{"formula": "hexagonal Dy(OH)3", "sg": "No. 176", "xc": "r2SCAN", "mean atomic volume [Å3/atom]": 12.5}
{"formula": "orthorhombic Mg2PoTe", "sg": "No. 55", "xc": "r²SCAN+rVV10", "mean atomic volume [Å3/atom]": 35.3}
{"formula": "rhombohedral TbB3O6", "sg": "No. 146", "xc": "PBE", "mean atomic volume [Å3/atom]": 8.3, "observed": "TbB3O6 (C2/c): volume = 9.72 Å³/atom (293 K, diffraction)"}
{"formula": "orthorhombic CaLaCoO4", "sg": "No. 65", "xc": "r²SCAN+U", "mean atomic volume [Å3/atom]": 12.1}
{"formula": "monoclinic MnSbO2(OH)", "sg": "No. 9", "xc": "BEEF-vdW", "mean atomic volume [Å3/atom]": 14.6}
{"formula": "tetragonal BaAg2Ge2", "sg": "No. 129", "xc": "r2SCAN", "mean atomic volume [Å3/atom]": 23.1, "observed": "BaAg2Ge2 (I4/mmm): volume = 22.42 Å³/atom (diffraction)"}
{"formula": "RbBeNbO4", "sg": "I-4", "xc": "HSE06", "mean atomic volume [Å3/atom]": 17.7}
{"formula": "trigonal KAgPdF6", "sg": "No. 149", "xc": "r2SCAN", "mean atomic volume [Å3/atom]": 17.3}
{"formula": "rhombohedral Pd4Sn7Bi", "sg": "No. 160", "xc": "r2SCAN", "mean atomic volume [Å3/atom]": 23.2}
{"formula": "Ta2Co3Si", "sg": "P63/mmc", "xc": "r2SCAN", "mean atomic volume [Å3/atom]": 12.5}
{"formula": "tetragonal antiperovskite Cr3AsN", "xc": "r2SCAN", "mean atomic volume [Å3/atom]": 11.9, "observed": "volume = 11.59 Å³/atom (diffraction)"}
{"formula": "rock-salt TiC", "sg": "No. 225", "xc": "r²SCAN+rVV10", "mean atomic volume [Å3/atom]": 10.1, "observed": "volume = 10.13 Å³/atom (diffraction)"}
{"formula": "BaTe3", "sg": "P-421m", "xc": "r2SCAN", "mean atomic volume [Å3/atom]": 36.2}
{"formula": "Sr2Tl3Bi5", "sg": "Cmmm", "xc": "r2SCAN", "mean atomic volume [Å3/atom]": 32.2}
{"formula": "monoclinic CaEuBeO3", "sg": "No. 12", "xc": "r2SCAN", "mean atomic volume [Å3/atom]": 13.0}
{"formula": "cubic NbV2In", "sg": "No. 225", "xc": "r2SCAN", "mean atomic volume [Å3/atom]": 16.9}